[PBE] Cr3Si-type Nb3Si: D_calc = 7.638 g/cc, mean nearest-neighbor separation = 2.630 Å, cell length a = 5.110 Å, average of the 14 shortest interatomic distances from the Nb site = 2.969 Å; vs expt.: a = 5.091 Å (X-ray diffraction); Nb3Si (Ti3P type, P42/n): density = 7.53 g/cm³
[r2SCAN] LaBiFe2O6 (space group R3), spins alternating (0001) planes: total magnetic moment per atom = 0.00 Bohr magnetons per atom
[r2SCAN] β-Si3N4, -0.8% biaxial strain parallel to (0001): E_strain = 2.477 meV per atom, mean biaxial stress (tension positive) = -4.805 GPa
[PBE] AgNiP (silver nickel phosphide) (space group Pnma, orthorhombic): E_form = -0.14 eV atom⁻¹
[LDA] ordered W0.5Mo0.5Te2 (space group P-6m2, hexagonal) (remark: doubtful): hole effective mass (harmonic mean over directions) = 1.426 m_e
[PBEsol] GeTe, atomically thin sheet: electron affinity (EA) = 4.58 eV
[PBE+D3(BJ)] W3SnSe5Te3 (space group Pm, monoclinic), -3% uniaxial deformation along [010]: longest W–X distance (X = first-shell neighbor) = 2.770 Å, mean strain normal to the load axis = 0.621 %
[GLLB-SC] ordered In0.5Al0.5Se (space group Cm, monoclinic), -1% uniaxial deformation along [100]: hole effective mass (harmonic mean over directions) = 0.391 m_e